Calculated properties

According to r2SCAN meta-GGA, HfTiWPd (No. 99) has a ΔE_f of -0.3 eV per atom. At the HSE06+D3(BJ) level, IF3 (No. 36) (remark: doubtful: the cell's symmetry or starting geometry may have kept it from a lower structure) shows a volume per atom of 18 Å^3/atom. At the DFT-LDA level, RbAgF2 (R-3m) shows a ΔE_f of -1.8 eV per atom. According to r2SCAN meta-GGA, InGa2AlO6 (No. 148) has a ΔE_f of -2.2 eV per atom. According to DFT-LDA, B4 MgO has a mean clamped-ion dielectric constant of 3.037, a polarization-averaged long-wavelength refractive index of 1.743 and a Δn (n_e − n_o) of 0.029. When MgO (Fm-3m) is measured, the refractive index is 1.74 (mean index). When MgO (phase not stated) is measured, the electronic permittivity is 2.95 (optical frequencies). According to r2SCAN meta-GGA, ZnTe (No. 216) (remark: without LO-TO splitting) has a top zone-centre optical mode of 176 cm⁻¹. In experiments on it, the highest zone-centre phonon is 177 cm⁻¹ (zinc blende, single crystal, 300 K, off-resonance Raman). At the evGW0@PBEsol level, CaWO4 (No. 13) shows a calculated E_g^dir of 5.954 eV. According to MS1, Nb3CrC4 (Pm-3m) (-1% biaxial strain in the (001) plane) has an electronic DOS in a window of about ±0.2 eV centered on the Fermi energy of 0.286 states/eV per atom, a spin polarization ratio near the Fermi energy of -3.94 %, a maximum local spin moment of 2.327 μB, a strain energy of 5.024 meV atom⁻¹ and a half-trace of the in-plane stress tensor (compression negative) of -7.897 GPa. According to PET-MAD-S 1.6 (machine-learned potential), Al5P2AsSb2 (No. 119) (remark: without LO-TO splitting) has a top zone-centre optical mode of 429 cm⁻¹. According to r²SCAN+D3(BJ)-ATM, gray antimony (Sb) (+1% isotropic strain within the (11-20) plane) (remark: doubtful: the k-mesh, or the interpolation on it, may be too coarse) has an electronic DOS in a window of about ±0.2 eV centered on the Fermi energy of 0.053 states/eV per atom. According to r²SCAN+D3(BJ)-ATM, Ag2AsPN4 (I-4) has a highest zone-center phonon frequency of the computed cell of 989.8 cm⁻¹. According to PET-MAD-S 1.6 (machine-learned potential), CsRbMg2P2 (No. 99) has a bulk modulus B_0 of 24 GPa. According to PET-OMAD-S (machine-learned potential), L10 AuCu (P4/mmm) has a softest optical mode frequency at q = 0 (negative if unstable) of 145.4 cm⁻¹. At the GGA-PBEsol level, GaAl6BN8 (No. 115) (-1% isotropic strain within the (001) plane) shows a softest optical mode frequency at q = 0 (negative if unstable) of 191.2 cm⁻¹, a direction-averaged lattice contribution to the thermal conductivity at 300 K of 68.36 W/m·K, a lattice thermal conductivity perpendicular to the c axis at 300 K of 69.14 W/m·K, a lattice contribution to the c-axis thermal conductivity at 300 K of 66.79 W/m·K and an average lattice thermal conductivity of the isotopically pure crystal at 300 K of 70.44 W/m·K. At the SevenNet-0 (machine-learned potential) level, Ta6PtSn (No. 200) shows a speed of sound (longitudinal, polycrystalline) of 4.158 km s⁻¹, a v_t (polycrystal) of 1.813 km s⁻¹ and a Debye temperature Θ_D from the average sound velocity of 231.3 K. At the r2SCAN meta-GGA level, Re2S2TeSe (Imm2) shows a ΔE_f of -0.5 eV per atom.